Calculated properties

Compound	Symmetry	Case	Theory	Remark	Result	lab value
SrPbCdO₂Cl₂	Cm, monoclinic	I atom occupying a Cl lattice site (next to 2 Cd and 2 Sr), sublattice concentration 1/8	MN15-L	-	calculated largest gap near EF 3.373 eV; calculated energy gap between occupied and unoccupied states 3.373 eV	-
KAu₂PSe₄	I222, orthorhombic	-	GW (G₀W₀@r2SCAN)	-	calculated largest gap near EF 2.019 eV; calculated energy gap between occupied and unoccupied states 2.019 eV	-
yttrium scandium copper telluride (YScCu₂Te₄)	P2/m, monoclinic	La atom occupying an Y lattice site, sublattice concentration 1/4	PBE0	-	calculated largest gap near EF 1.510 eV; calculated energy gap between occupied and unoccupied states 1.510 eV	-
Sn₃S₄Se₂	-	As atom occupying a Se lattice site in a sheet, As doping level: 25%	rSCAN	doubtful	calculated largest gap near EF 0.696 eV	-
rubidium magnesium bismuth chloride (RbMgBiCl₆)	P312, trigonal	neutral native Cl interstitial, cell size N_atoms = 27	r2SCANh	-	calculated largest gap near EF 3.984 eV; cell spin magnetic moment 1 μB; maximum local spin moment 0.487 μB	-
CsBe2I5	C2	neutral I vacancy (site 2 of 3), 32-atom cell	DD-r2SCANH	doubtful	calculated largest gap near EF 2.941 eV	-
chalcopyrite AgGaSe₂	I-42d, tetragonal	Re atom occupying an Ag lattice site, Re doping level: 25%	DFT-HSE06	-	calculated largest gap near EF 0.215 eV; calculated energy gap between occupied and unoccupied states 0.000 eV	undoped AgGaSe2 (I-42d): band gap = 1.79 eV
ordered Sn₀.₅Ge₀.₅O₂	Cmmm, orthorhombic	Al atom occupying a Sn lattice site, Al doping level: 25%	r2SCAN0	doubtful: the moment doesn't fit the electron count, so bands are partly filled on this k-mesh	calculated largest gap near EF 3.302 eV; calculated energy gap between occupied and unoccupied states 0.000 eV; cell spin magnetic moment 0.750 μB; maximum local spin moment 0.169 μB	-